Simulation summary

When a substitutional Hg impurity at the Cd site (site 6 of 7) in Cd7S2Te5 (space group No. 160) (1 in 21) is calculated with r²SCAN, the lattice constant a is 4.500 Å, the lattice constant c is 77.30 Å, the mean distance from the doped site to its 4 nearest neighbours is 2.753 Å and the change in volume per atom is 0.076 %.
We ran r²SCAN on Pt6Ga8Ge (space group No. 148) and found that its lattice constant a is 7.348 Å and its lattice constant c is 15.88 Å.
When BaMg3 (space group No. 225) is calculated with r²SCAN, the lattice constant a is 7.873 Å, the density is 2.861 g/cm³, the mean distance to the nearest neighbour is 3.409 Å and the shortest distance between two atoms is 3.409 Å.
When a substitutional S impurity at the Te site in Cu3NbSe3Te (space group No. 160) (1 in 4) is calculated with r²SCAN, the lattice constant a is 8.111 Å, the lattice constant c is 9.805 Å, the mean distance from the doped site to its 4 nearest neighbours is 2.337 Å and the change in volume per atom is -1.609 %.
We ran r²SCAN on SnGe3 (space group R3m) and found that its lattice constant a is 4.181 Å and its lattice constant c is 41.00 Å.
When Cd substituting for Ga in Ba2Au6ZnGa (space group R-3m) (1 in 4) is calculated with r²SCAN, the lattice constant a is 6.958 Å, the lattice constant c is 17.70 Å, the mean distance from the doped site to its 6 nearest neighbours is 2.648 Å and the change in volume per atom is 1.441 %.
When TaPdTe5 (space group No. 63) is calculated with r²SCAN+D3(BJ), the lattice constant a is 3.717 Å, the lattice constant b is 13.47 Å, the lattice constant c is 15.57 Å, the density is 7.885 g/cm³, the mean distance to the nearest neighbour is 2.727 Å and the mean spacing of the layers is 6.734 Å. In experiments on TaPdTe5 (Cmcm), a = 3.693, b = 13.274, c = 15.602 Å (layered orthorhombic, single crystal, 296.02 K, single-crystal X-ray diffraction, on the paper's own axes).
When a substitutional Hf impurity at the Y site in YIrBi (space group No. 157) (1 in 9) is calculated with r²SCAN, the lattice constant a is 7.593 Å, the lattice constant c is 4.017 Å, the mean distance from the doped site to its 11 nearest neighbours is 3.057 Å and the change in volume per atom is -0.699 %.
When a substitutional As impurity at the Ir site in Cu3Au-type TiIr3 (1 in 24) is calculated with r²SCAN, the lattice constant a is 3.855 Å, the mean distance from the doped site to its 12 nearest neighbours is 2.762 Å and the change in volume per atom is 0.266 %.
We ran r²SCAN on Zn substituting for Al (next to 4 Ag and 8 Al) in NiAgAl3 (space group I4mm) (1 in 15) and found that its lattice constant a is 2.790 Å, its lattice constant c is 18.52 Å, its mean distance from the doped site to its 12 nearest neighbours is 2.833 Å and its change in volume per atom is -0.680 %.
When a substitutional Hf impurity at the W site in Zr2W2C3 (space group No. 166) (1 in 8) is calculated with r²SCAN, the lattice constant a is 3.197 Å, the lattice constant c is 30.58 Å, the mean distance from the doped site to its 3 nearest neighbours is 2.222 Å and the change in volume per atom is 1.769 %.
When H4Mn2P2SO9 (space group No. 1) (middle pair) is calculated with PBEsol (remark: not the ground state), the lattice constant a is 7.130 Å, the lattice constant b is 7.564 Å, the lattice constant c is 8.029 Å and the shortest distance between the two S atoms is 3.652 Å.